Crystal	Symmetry	experiment	Functional	Volume [Å³ per atom]
indium(I) selenide	No. 63	-	PBEsol	25.9
YInAl2	No. 123	-	PBEsol	20.4
BiSb3SeTe5	Imm2	-	SevenNet-0 (machine-learned potential)	32.3
CaTi2O4-type magnesium aluminate	-	MgAl2O4 (Fd-3m): volume = 9.45 Å³/atom (diffraction)	r2SCAN	8.5